Within DFT (PBE), cubic HgF2 is found to have a V/N of 15.0 Å^3/atom. As measured, it has a volume of 14.17 Å³/atom (diffraction).
magnetoplumbite (PbFe12O19) was studied in B3LYP, where its V/N equals 11.1 Å^3/atom. In experiments on it, the volume is 10.44 Å³/atom (diffraction).
tetragonal Mn2Sb (P4/nmm) was studied in BEEF-vdW, where its V/N equals 17.8 Å^3/atom. In the lab, it shows a volume of 18.17 Å³/atom (diffraction).
defect chalcopyrite HgGa2Se4 (I-4) was studied in PBE+D3, where its V/N equals 25.5 Å^3/atom.
monoclinic Na7Co2O6 (C2/c) was studied in DFT (PBE), where its V/N equals 14.7 Å^3/atom. When it is measured, the volume is 14.47 Å³/atom (diffraction).
Within r2SCAN meta-GGA, β-Ti3Au (Pm-3n) is found to have a V/N of 16.4 Å^3/atom. Experiment gives Ti3Au (Pm-3n) a volume of 16.54 Å³/atom (diffraction).
NaCl-type LiI was studied in revPBE+D3, where its V/N equals 24.5 Å^3/atom. Experimentally, it has a volume of 27.00 Å³/atom (diffraction).
eulytite (Bi4Si3O12) was studied in revTPSS, where its V/N equals 14.4 Å^3/atom. Experiment gives it a volume of 14.32 Å³/atom (diffraction).
monoclinic KEuPSe4 (P21/m) was studied in LAK, where its V/N equals 30.2 Å^3/atom. Measurements on it find a volume of 29.30 Å³/atom (173 K, diffraction).
triclinic Tl4Nb2S11 (P-1) was studied in r2SCAN meta-GGA, where its V/N equals 26.7 Å^3/atom. Experimentally, Tl4Nb2S11 (P-1) has a volume of 25.44 Å³/atom (diffraction).
Within revPBE, hexagonal Th7Rh3 (P63mc) is found to have a V/N of 27.9 Å^3/atom. In experiments on it, the volume is 27.40 Å³/atom (diffraction).
cubic Pd (Fm-3m) was studied in r2SCAN meta-GGA, where its V/N equals 15.0 Å^3/atom. In the lab, Pd (Fm-3m) shows a volume of 14.71 Å³/atom (diffraction).
Within PBEsol, at 300 K with vibrations, on the crystal relaxed again in that, tetragonal CoF2 (P42/mnm) is found to have a V/N of 11.5 Å^3/atom. In the lab, it shows a volume of 11.68 Å³/atom (diffraction).
KInSe2 (C2/c) was studied in PBE+D3 (remark: it relaxed far from the starting structure), where its V/N equals 31.1 Å^3/atom. When it is measured, the volume is 31.17 Å³/atom (diffraction).
Within DFT (PBE), orthorhombic HgCl2 (Pnma) (remark: it relaxed far from the starting structure) is found to have a V/N of 34.0 Å^3/atom. Measurements on HgCl2 (Pnma) find a volume of 27.37 Å³/atom (diffraction).
orthorhombic CoB (Pnma) was studied in HSE06 hybrid DFT, where its V/N equals 7.4 Å^3/atom. Measurements on it find a volume of 7.86 Å³/atom (diffraction).